DFT-PBEsol predicts that TaWC2 (space group P4/mmm, tetragonal) has a density of states within about 0.2 eV of the Fermi level of 0.391 states/eV per atom and a mean Fermi velocity of 8.525 10⁵ m/s. DFT (LDA) predicts that SnCl4 (tin(IV) chloride) (space group P2/c, monoclinic) has a mean electron mass of 0.65 m_e. DFT (LDA) predicts that Co3Pt2Ni3 (space group P-4m2) (+1.6% biaxial strain in the (001) plane, other dimensions held) has a mean distance to the nearest neighbour of 2.537 Å, a shortest distance from Co to its first shell of neighbours of 2.532 Å and a longest distance from Co to its first shell of neighbours of 2.565 Å. Measurements on Si3N4 (amorphous) find a band gap of 5.0 eV (approximate value). AM05 gives β-silicon nitride (initialized in the P63 phase) a theoretical band gap of 4.04 eV. hybrid DFT (HSE06) predicts that TiGeO4 (space group Pnc2) (on the lattice of SnGeO4) has a theoretical smallest direct gap of 3.886 eV. revPBE+D3(BJ) predicts that gallium-II (space group I-43d, cubic) (-1% (111) biaxial strain) has a density of states within about 0.2 eV of the Fermi level of 0.398 states/eV per atom. GLLB-SC predicts that ZrSn3S8 (space group R-3m, rhombohedral) has a mean electron mass of 0.48 m_e. DFT-PBEsol gives Li2TaNbO6 (space group R-3, rhombohedral) a mean electron mass of 0.61 m_e. DFT-PBE predicts that TiTaNbC3 (space group P-3m1, trigonal) (33% unlike-species pairs, P-3m1 ordering) has a theoretical band gap of 0.00 eV. DFT-PBEsol gives vacancy-ordered double perovskite cesium hexabromotellurate (space group Fm-3m, cubic) (remark: without LO-TO splitting) a top optical phonon of 197 cm-1. DFT-PBEsol predicts that Rb2Pd3S4 (space group Fmmm) has a theoretical band gap of 1.09 eV. GFN1-xTB (tight binding) predicts that zinc blende aluminium phosphide (-1.2% (110) biaxial strain) has an energy relative to the unstrained cell of 2.746 meV/atom and a mean in-plane stress, positive in tension of -1.742 GPa. SCAN predicts that a 2D sheet of GaN (gallium(III) nitride) has a theoretical band gap of 2.61 eV. DFT-PBE gives InGaAl2P4 (space group Pm, monoclinic) ([001]–[100] shear strain: +4.5%) a theoretical band gap of 1.28 eV. DFT-PBEsol gives Ge3Si (space group P-6m2, hexagonal) (+2% uniaxial deformation along [0001]) a mean transverse strain of -0.283 %. Experimentally, TiNi3 (P63/mmc) has a volume of 11.67 Å³/atom (diffraction). AM05 predicts that L12 TiNi3 (space group Pm-3m, cubic) has a volume of 11.2 Å³/atom. hybrid DFT (HSE06) gives SrPbZrHfO6 (space group I-4, tetragonal) a theoretical smallest direct gap of 4.573 eV. PET-OMat-S (machine-learned potential) predicts that Al4PAs2Sb (space group Cm, monoclinic) has a volume of 24.4 Å³/atom. PET-OMat-S (machine-learned potential) predicts that CaAl2 (space group Fd-3m) (on the lattice of CaIr2) has a bulk modulus of 100 GPa. HSE06@PBE predicts that LiPS3 (space group C2/m, monoclinic) (-1% uniaxial deformation along [010]) has a theoretical smallest direct gap of 3.158 eV. DFT-PBE gives ScGaZnO4 (space group R3m) (on the lattice of InGaZnO4) a mean distance to the nearest neighbour of 2.017 Å and a mean distance from the Sc site to its 6 nearest neighbours of 2.189 Å. DFT-PBEsol gives Fe2CoNiB4 (space group Pm, monoclinic) ([100]–[010] shear strain: +2.4%) a density of states within about 0.2 eV of the Fermi level of 0.526 states/eV per atom, a spin polarisation near the Fermi level of -59.58 %, a largest spin moment on one atom of 0.709 μB, an energy relative to the unstrained cell of 2.847 meV/atom and a shear stress of 4.942 GPa. MACE-MPA-0 (machine-learned potential) predicts that InGa2AlO6 (space group Cm, monoclinic) has a bulk modulus of 141 GPa. DFT-PBE gives CdCoO2 (space group R3m, rhombohedral) (remark: not the ground state; doubtful) a density of states within about 0.2 eV of the Fermi level of 0.258 states/eV per atom and a spin polarisation near the Fermi level of -85.75 %.